Calculated properties

1. Al₆PAs₃Sb₂ (P3m1): DFT (PBE) formation enthalpy -0.16 eV atom⁻¹
2. Zr4AlInN2 (P-6m2): r2SCAN meta-GGA DOS within ~0.2 eV of EF 0.366 states/eV per atom
3. PdPtS₄ (P2₁/c): rev-vdW-DF2 formation enthalpy -0.39 eV atom⁻¹
4. ordered HgS₀.₅Se₀.₅ (R3̄m): DFT (PBE) volume 23.1 Å³ per atom
5. ScGe₂SbTe₅ (P3m1), +1.6% uniaxial strain along [1-100]: rev-vdW-DF2 calculated Eg^dir 0.385 eV
6. MnRbP₃O₉ (R3): PBE+U total magnetic moment per atom 0.00 Bohr magnetons per atom
7. GeSn₂N₄ (P2₁/m): optB88-vdW (remark: doubtful) directional harmonic mean hole mass ⟨1/mh*⟩⁻¹ 3.635 m0
8. ordered Ge₀.₂₅Si₀.₇₅O₂ (C2/m): WC calculated Eg 3.50 eV
9. NaAlPb (P4/nmm): SevenNet-l3i5 (machine-learned potential) volume 27.1 Å³ per atom
10. RbCs₅Br₆ (P2/m): WC (remark: without LO-TO splitting) highest phonon wavenumber at q = 0 (without LO–TO splitting) 99 cm^-1
11. ordered Ga₀.₇₅Al₀.₂₅P (Amm2): PBE0@PBE calculated Eg 2.89 eV
12. CrHfBa₂O₆ (P4/mmm): DFT-LDA (remark: doubtful: it includes the strain energy of another functional's geometry) formation enthalpy -3.15 eV atom⁻¹
13. Ti2CrN3 (P-3m1), +4.5% uniaxial strain along [0001]: DFT (PBE) lattice parameter along the a axis 2.970 Å, unit cell dimension c 7.504 Å, crystallographic density Dx 5.498 g cm⁻³, mean nearest-neighbour distance 2.112 Å, shortest Ti nearest-neighbour distance 2.130 Å, maximum distance from Ti to its first-shell neighbors 2.142 Å
14. AlCoAg₂ (P3m1), at 2.5 GPa: DFT (PBEsol) DOS within ~0.2 eV of EF 0.627 states/eV per atom, average vF 3.978 10⁵ m/s, DOS spin polarization near EF -35.68 %, largest local magnetic moment (spin contribution) 1.094 Bohr magnetons
15. NbVO₄ (P2₁/c), spins ferromagnetic: DFT (PBE) volume 11.2 Å³ per atom
16. AlIn₅Ni₃ (P3m1): MACE-MPA-0 (machine-learned potential) (remark: without LO-TO splitting) highest phonon wavenumber at q = 0 (without LO–TO splitting) 199 cm^-1
17. KLaHfTiO6 (F-43m): r2SCAN meta-GGA volume 12.8 Å³ per atom
18. epsilon-InSe (P-6m2), -2% biaxial strain in the (0001) plane: B3PW91 calculated Eg^dir 1.757 eV; vs lab value: unstrained InSe (P-6m2): band gap = 1.31 eV (4 K, near-band-edge photoluminescence peak)
19. filled skutterudite Fe₄CaSb₁₂: DFT (PBE) largest local magnetic moment (spin contribution) 0.610 Bohr magnetons
20. PbTaO3Se (Amm2): DFT (PBEsol) crystallographic density Dx 7.178 g cm⁻³, mean nearest-neighbour distance 2.137 Å, lattice parameter along the a axis 3.219 Å, b-axis lattice constant 6.435 Å, unit cell dimension c 11.51 Å, average distance from the Ta site to its 4 nearest neighbors 1.915 Å
21. NbSiC2 (R3m): DFT (PBEsol) lattice parameter along the a axis 3.185 Å, unit cell dimension c 16.57 Å, crystallographic density Dx 4.963 g cm⁻³, mean nearest-neighbour distance 1.954 Å, shortest Nb nearest-neighbour distance 2.040 Å, maximum distance from Nb to its first-shell neighbors 2.157 Å
22. ordered Sn₀.₂₅Si₀.₂₅Ge₀.₅ (P3m1), -1.5% uniaxial strain along [11-20]: DFT (PBE) DOS within ~0.2 eV of EF 0.050 states/eV per atom
23. CoFe₃S₂Se₂ (Pm), -2% uniaxial strain along [100]: DFT (PBEsol) maximum distance from Co to its first-shell neighbors 2.562 Å, average lateral strain 0.563 %
24. InGaSSe (Pm), +0.75% uniaxial strain along [100]: PBE+D3(BJ) directional harmonic mean hole mass ⟨1/mh*⟩⁻¹ 0.232 m0, E_strain 0.290 meV atom⁻¹, uniaxial stress (tension positive) 0.541 GPa